formula	space group	system	functional	theoretical band-gap energy [eV]	experiment
CdK₂H₄	I4/mmm	-	HSE06@PBE	2.0	-
palladium silicide	P6₃/mmc	P = 10 GPa	vdW-DF	0.0	Pd2Si (P-62m) at ambient pressure: band gap = 0 eV (a metal, no gap)
Ti₂PSn	P6₃/mmc	-	MS2	0.0	-
beta-TaNO	P21/c	+2.25% shear strain between [001] and [010]	r2SCAN0	4.2	unstrained TaNO (P21/c): band gap = 2.5 eV (approximate value)
PbTiSr₂O₆	R3	using the Sr₂ZrPbO₆ cell parameters	DFT-PBEsol	1.5	-
dichlorodifluoromethane	Fdd2	P = 2 GPa	rev-vdW-DF2	5.3	-
YSeF	P63/mmc	-	DFT-HSE06	2.7	-
In3AlP4	Cmmm	-	DFT-HSE06	0.0	In3AlP4 (alloy, P63mc): band gap = 2.05 eV (nanostructure, 300 K, cathodoluminescence)